First-principles data

formula & space group & system & theory & cell volume per atom [Å³ per atom] & experiment \\
\hline
PtCo$_{2}$Si$_{6}$ & #164 & - & PBEsol & 13.6 & - \\
rock salt scandium monocarbide & #225 & - & rSCAN & 12.7 & - \\
cubic strontium titanate & #221 & [001] axis strained uniaxially by -0.5% & rigid-ion Morse (force field) & 12.1 & unstrained SrTiO3 (Pm-3m): volume 11.91 Å³/atom (diffraction) \\
ilmenite TiFeO3 & R-3 & +1% uniaxial strain along [0001] & SevenNet-0 (machine-learned potential) & 11.0 & unstrained TiFeO3 (R-3): volume 10.53 Å³/atom (diffraction) \\